cesium silver cobalt iodide Cs2AgCoI6 in Fm-3m, cubic, treated as non-magnetic; r2SCAN; ΔEf: -0.8 eV per atom
CuGaGe2N4 in Pc; r2SCAN; ΔEf: -0.2 eV per atom
V7O8 in Amm2; r²SCAN+U; ΔEf: -2.2 eV per atom
Ru-Be compound RuBe2 in P63/mmc, hexagonal; r2SCAN; ΔEf: -0.3 eV per atom
cesium gallium oxide CsGaO2 in Fmm2, orthorhombic; r²SCAN+U; ΔEf: -2.0 eV per atom
Mn4WN5 in I-4; r2SCAN; ΔEf: -0.6 eV per atom
lithium zinc silicide Li6Zn2Si in P-3m1, trigonal; PBE; ΔEf: -0.2 eV per atom
CsCl-type ZrOs; r2SCAN; ΔEf: -0.6 eV per atom
NiVCl6 in P-31m; r²SCAN+U; ΔEf: -1.1 eV per atom
Ca-Zn-Sn compound Ca5ZnSn3 in P63/mcm, hexagonal; r2SCAN; ΔEf: -0.6 eV per atom
Rb2ZrF6 in Fm-3m; r²SCAN+U; ΔEf: -3.6 eV per atom
PdAuSb4 in Amm2; r2SCAN; ΔEf: -0.1 eV per atom
iron iridium phosphide FeIrP in Pnma, orthorhombic; r2SCAN; ΔEf: -0.4 eV per atom
LaIrGe3 in I4mm; PBE; ΔEf: -0.7 eV per atom
HfNi in Fd-3m; r2SCAN; ΔEf: -0.1 eV per atom; vs experiment: HfNi (Cmcm): formation enthalpy -96.7 kJ/mol (by direct synthesis calorimetry)
U-Ir-Zn compound U2Ir3Zn14 in R-3m, rhombohedral; PBE; ΔEf: -0.1 eV per atom
cadmium manganese telluride Cd3MnTe4 in Pnma, orthorhombic; r²SCAN+rVV10; ΔEf: -0.5 eV per atom
1T-CrSe2; r²SCAN+rVV10; ΔEf: -0.7 eV per atom
nickel platinum antimonide Ni6PtSb in P-6m2, hexagonal; r2SCAN; ΔEf: -0.1 eV per atom
Rb2SnTeO6 in P-31c, trigonal; r2SCAN; ΔEf: -1.6 eV per atom
lanthanum magnesium zirconium oxide La2MgZrO6 in P21/c, monoclinic; HSE06; ΔEf: -3.4 eV per atom
ThHfN2H2 in I-42d, tetragonal; r²SCANh; ΔEf: -1.4 eV per atom
Hg3B4O8 in P-1, triclinic; r²SCAN+rVV10; ΔEf: -1.8 eV per atom
scandium iridium boride ScIr3B4 in P63/m, hexagonal; PBE; ΔEf: -0.6 eV per atom